Simulation summary

When a thin film exposing the (100) face of TiNbO₄ (about 13 Å thick ({110} on the underlying tetragonal axes), with Se for the outermost O) is calculated with DFT-PBEsol, the magnetic moment per atom is 0.04 μB per atom.
We ran PET-MAD-S 1.6 (machine-learned potential) on sulfur substituting for nitrogen (SN) (site 3 of 4) in WMoN₂ (space group P3m1) (1 in 16) and found that its substitution energy E_sub is 1.41 eV.
When a sheet of Cu2SO4 (space group Fddd) (1 layer) is calculated with r2SCAN+D3(BJ), the average nearest-neighbor distance ⟨d_NN⟩ is 1.586 angstrom, the out-of-plane distance between the outermost atoms is 1.766 angstrom, the lattice parameter a is 4.377 angstrom and the cell parameter along the b axis is 10.64 angstrom.
Experiment gives MoSSe (P3m1) an optical gap of 1.68 eV (film, 1 layer, photoluminescence). We ran HSE06@PBE on MoSSe (space group P-3m1) and found that its calculated energy gap is 1.04 eV.
When undoped LiO (P63/mmc) is measured, the optical gap is 3.0 eV (powder, 295 K, UV/Vis diffuse reflectance). When a neutral Li vacancy (site 1 of 2) in LiO (space group P-62m) (36-atom cell) is calculated with DFT-r2SCAN, the calculated largest E_g near the Fermi energy is 2.757 eV and the calculated energy gap between occupied and unoccupied states is 0.000 eV.
We ran vdW-DF-cx on a (11-20) slab of AlCu (space group P-6m2) (9.7 Å film) and found that its density of states within about 0.2 eV of the Fermi energy is 0.282 states/eV per atom.
We ran HSE06@PBE on the (001) surface of rock-salt RbF (space group Fm-3m) (17.2 Å film) and found that its ionisation energy is 7.46 eV.
When a (11-20) slab of KAsF₆ (space group R-3) (3.7 Å film) is calculated with DFT-PBEsol, the ionisation energy is 9.37 eV.
We ran DFT-PBEsol on a (11-20) slab of CuAl₃ (space group R-3m) (5.7 Å film) and found that its density of states within about 0.2 eV of the Fermi energy is 0.409 states/eV per atom.
When AlGaAs2 (space group P4/mmm) is calculated with DFT-r2SCAN, the density of states within about 0.4 eV of the Fermi energy is 0.415 states/eV per atom.
When a neutral germanium monovacancy (VGe) in beta-Ge₃N₄ (space group P6₃/m) (28-atom cell) is calculated with DFT (LDA), the total magnetic moment per cell is 4 Bohr magnetons and the max. atomic spin moment m_s is 0.817 Bohr magnetons.
We ran DFT-r2SCAN on vanadium substituting for mercury (next to 4 Te) in Hg₃STe₂ (space group P3m1) (1 in 12) (remark: doubtful: the moment doesn't fit the electron count, so bands are partly filled on this k-mesh) and found that its total magnetic moment per cell is 2.778 Bohr magnetons and its max. atomic spin moment m_s is 2.404 Bohr magnetons.
When Rh₂CoNiAl₄ (space group P4/mmm) is calculated with r2SCAN+rVV10, the density of states within about 0.4 eV of the Fermi energy is 0.382 states/eV per atom, the spin polarisation of the electronic states near the Fermi level is 24.77 % and the max. atomic spin moment m_s is 0.848 Bohr magnetons.
We ran DFT-PBE on Ge₃Si₃N₈ (space group P-6) and found that its calculated largest E_g near the Fermi energy is 3.267 eV and its calculated energy gap between occupied and unoccupied states is 3.267 eV.
When ZnF2 (P42/mnm) is measured, the volume is 11.56 Å³/atom (293 K, diffraction). We ran DFT-PBEsol on rutile ZnF2 (space group P42/mnm) and found that its atomic volume is 11.6 Å^3/atom.
When Te (P3121) is measured, a = 4.456, c = 5.927 Å (A8, 298 K) and the density is 6.25 g/cm³ (metallic, 293 K). We ran DFT-PBEsol on trigonal Te and found that its lattice parameter a is 4.320 angstrom, its lattice parameter c is 5.953 angstrom, its density is 6.607 g cm⁻³, its average nearest-neighbor distance ⟨d_NN⟩ is 2.910 angstrom and its min. internuclear distance is 2.910 angstrom.
We ran DFT-PBEsol on manganese substituting for iron (MnFe) (4-fold site) in Fe₃O₄ (space group Fd-3m) (1 in 12) (remark: not the ground state) and found that its substitution energy E_sub is -0.69 eV.
When a (110) slab of chalcopyrite AgAlTe₂ (6.6 Å film) is calculated with PBEsol+D3(BJ), the EA is 4.72 eV.
When Hf₂WTi₂C₅ (space group R3m) is calculated with DFT-PBE, the density of states within about 0.4 eV of the Fermi energy is 0.236 states/eV per atom.
When Sc₃Al (space group P6₃/mmc) is calculated with DFT-PBEsol, the density of states within about 0.2 eV of the Fermi energy is 1.505 states/eV per atom.
We ran PBE+D3(BJ) on a two-dimensional crystal of HfSTe (space group P3m1) (3 layers) and found that its energy of cleavage is 0.45 J m⁻².
When a (010) slab of pyrite-type PdSe₂ (12.5 Å film) is calculated with DFT-PBE (remark: doubtful: it includes the strain energy of another functional's geometry), the γ_surf is 0.10 J m⁻².
We ran DFT-PBEsol on Al substituting for Fe (next to 6 Fe and 5 Ge) in Fe3Ge2 (space group P-6m2) (11.1% Al) and found that its lattice parameter a is 3.960 angstrom, its lattice parameter c is 4.862 angstrom, its mean distance between the dopant and its 11 nearest neighbours is 2.500 angstrom and its ΔV/V (per-atom volumes) is 1.684 %.
When a (11-20) slab of In₂GaAl₂As₅ (space group R3m) (4.1 Å film) is calculated with DFT-PBEsol, the EA is 3.72 eV.
We ran DFT (LDA) on Mg4SnGeSi2N8 (space group P1) and found that its conduction-band effective mass is 0.30 m_e.
When a neutral carbon monovacancy (VC) in Ga₁₃C₂ (space group R-3m) (30-atom cell, Ga-rich) is calculated with PET-OMat-S (machine-learned potential), the energy of formation is 0.93 eV.
When GaTe (C2/m) is measured, the ionisation energy is 4.95 eV. When a two-dimensional crystal of epsilon-GaTe (2 layers) is calculated with rev-vdW-DF2 (remark: doubtful), the ionisation energy is 5.06 eV.
When selenium substituting for arsenic (SeAs) (next to 2 Ge and 1 Si) in a sheet of Ge₃Si₃P₄As₂ (1 in 6) is calculated with DFT-PBEsol (remark: doubtful), the substitution energy E_sub is 0.53 eV.
We ran DFT-PBE on a (110) slab of HfTiGe₂Si₂ (space group F222) (4.4 Å film) and found that its average nearest-neighbor distance ⟨d_NN⟩ is 2.486 angstrom, its slab thickness d between the centres of the outermost atoms is 3.778 angstrom and its min. internuclear distance is 2.431 angstrom.
In the lab, KTaO3 (perovskite, Pm-3m) shows a density of 6.97 g/cm³. We ran DFT-PBEsol on KTaO3 (space group P4mm) and found that its lattice parameter a is 3.990 angstrom, its lattice parameter c is 3.990 angstrom, its density is 7.008 g cm⁻³, its average nearest-neighbor distance ⟨d_NN⟩ is 2.158 angstrom and its average distance from Ta to its 6 nearest neighbors is 1.995 angstrom.
When a two-dimensional crystal of HfSeS (space group P3m1) (2 layers) is calculated with PET-OMAD-S+D3(BJ) (machine-learned potential), the energy of cleavage is 0.69 J m⁻².
We ran DFT (LDA) on TaMoS₄ (space group P-6m2) and found that its density of states within about 0.4 eV of the Fermi energy is 0.335 states/eV per atom.